Calculated properties

Crystal & Space group & Case & expt. & Theory & Remark & Result \\
\hline
orthorhombic Fe$_5$Ga$_3$(010) surface & #65 & - & - & r²SCAN & - & surface energy per unit area 1.72 J m⁻² \\
ErAu2 & I4/mmm & - & - & r²SCAN & 4f levels left out & theoretical E$_g$ 0.00 eV \\
Ti$_2$GeC MAX phase(10$\bar{1}$0) surface & - & - & - & RPBE & - & DFT (RPBE) adsorption energy for O* -0.791 eV \\
tetragonal NbF$_4$(001) surface & #139 & - & - & r²SCAN+rVV10 & - & surface energy per unit area 0.23 J m⁻² \\
orthorhombic BaPbO$_3$ & #62 & - & BaPbO3 (perovskite, Pm-3m): density 8.3 g/cm³ & r²SCAN+rVV10 & - & density 7.58 g/cm3; formation energy with respect to competing phases 119 meV per atom; cohesive energy per atom 4.65 eV/atom \\
trigonal BaIr$_2$O$_6$ & #162 & - & - & HSE06 & - & mean atomic volume 15.1 Å³/atom \\
cubic MgIn$_7$Si$_4$F$_{24}$ & #215 & - & - & PBE0 & - & mean atomic volume 17.5 Å³/atom \\
kesterite Ag$_2$GeS$_4$Zn & - & - & Ag2GeS4Zn (tetragonal, I-42m): band gap 2.5 eV & QSGW with the vertex & - & quasiparticle band gap from QSGW including vertex corrections 2.51 eV; minimum vertical gap E$_g$,dir at the vertex-corrected QSGW level 2.51 eV \\
orthorhombic V$_3$SiC & #63 & - & - & r²SCAN+rVV10 & - & incompressibility 234 GPa \\
ilmenite-type CdSnO$_3$ & - & - & - & r²SCAN & - & mean atomic volume 13.0 Å³/atom \\
FeCo6Al3 & P21/m & (10-2) surface & - & RPBE & on (10−2), C next to Co, O to Al, Co and Fe & DFT-RPBE energy of side-by-side CO$_2$ dissociation products -1.31 eV \\
triclinic Pt$_3$Zr(SO$_4$)$_4$ & #1 & - & - & r²SCAN & - & density 5.77 g/cm3; formation energy with respect to competing phases 208 meV per atom; cohesive energy per atom 4.52 eV/atom \\
monoclinic NiIr$_3$Si$_2$ & #11 & - & - & r²SCAN, from the Fermi surface & - & mean plasma frequency 2.98 eV \\
tetragonal NdZnAsO & #129 & - & - & r²SCAN+rVV10 & 4f moments left out & net magnetic moment μ 0.00 Bohr magnetons per atom \\
triclinic Ba$_5$Ir$_4$VO$_{18}$ & #1 & - & - & r²SCAN & - & mean atomic volume 15.8 Å³/atom \\
monoclinic VF$_4$ & #14 & - & - & r²SCAN & - & largest site-resolved magnetic moment 0.74 μ_B; magnetic polarization J 0.00 T; energy of the lowest non-ferromagnetic order relative to the ferromagnetic state -9.9 meV per magnetic atom \\
tetragonal In$_2$BiSe & #141 & - & - & r²SCAN+rVV10 & - & net magnetic moment μ 0.00 Bohr magnetons per atom \\
Al4SnO7 & Pmn21 & - & - & HSE06 & - & theoretical minimum direct band gap 5.08 eV; theoretical fundamental gap including spin–orbit effects 4.65 eV \\
La3CoGe3 & C2/m & - & - & r²SCAN & - & incompressibility 59 GPa \\
MnPtSb & F-43m & (100) surface & - & r²SCAN & - & E$_{vac}$ − E$_F$ 4.60 eV \\
tetragonal CaCu$_2$O$_4$(103) surface & #141 & - & - & r²SCAN+U+rVV10 & perhaps lowered by a distortion & surface energy per unit area 1.02 J m⁻² \\
barite-type BaSeO$_4$ & - & - & - & G0W0 with the Bethe-Salpeter equation (from r²SCAN) & - & theoretical E$_g$^opt (G0W0+BSE) 6.04 eV; lowest zero-momentum exciton energy E$_X$ (G0W0/BSE) 6.08 eV; theoretical binding energy of the exciton associated with the optical gap 1.46 eV \\
tetragonal Y$_2$Cu$_2$Cd & #127 & - & - & r²SCAN & - & E$_{form}$ -0.31 eV/atom \\
orthorhombic Ba$_5$Sc$_6$O$_{14}$(001) surface & #36 & - & - & r²SCAN & may be polar & surface energy per unit area 0.87 J m⁻² \\
monoclinic Ga$_{24}$ZrSi$_5$O$_{48}$(101) surface & #10 & - & - & r²SCAN & - & E$_{vac}$ − E$_{VBM}$ 7.74 eV \\
V5AlC2 & Immm & - & - & r²SCAN & - & net magnetic moment μ 0.00 Bohr magnetons per atom \\
2H-barium nickelate (10-10) surface & P6$_{3}$/mmc & - & - & PET-MAD & - & E$_{ads}$(H$_2$O, molecular) (MLIP energies and geometries) -1.00 eV \\
Mg3Ir & P63/mmc & - & - & BEEF-vdW & - & density 5.75 g/cm3; density of states at the Fermi level 0.34 per eV per atom \\
orthorhombic Sr$_8$Cu$_3$In$_4$N$_5$ & #71 & - & volume 22.43 Å³/atom (diffraction) & r²SCAN & - & mean atomic volume 22.4 Å³/atom \\
beta-CdP2 & P43212 & interstitial H & - & r²SCAN, against HSE06's band edges & - & donor level below the CBM 0.74 eV; ionization energy of the deepest defect level, measured from the nearer band edge 0.74 eV; acceptor level position above E$_v$ 1.41 eV; formation energy of interstitial H⁺ with the Fermi level at the valence band maximum 0.42 eV \\
triclinic Ni$_7$PdSi$_8$ & #2 & dilute-limit Mo incorporation & - & r²SCAN & - & Mo solution energy E$_{sol}$ 0.21 eV; ΔH$_{sol}$(Mo) at saturation 1.41 eV; lattice volume change per dissolved molybdenum atom 1.6 Å3 \\
Mg3Ru2O7 & Cmc21 & - & - & r²SCAN & - & largest site-resolved magnetic moment 1.09 μ_B; magnetic polarization J 0.00 T; energy of the lowest non-ferromagnetic order relative to the ferromagnetic state -2 meV per magnetic atom \\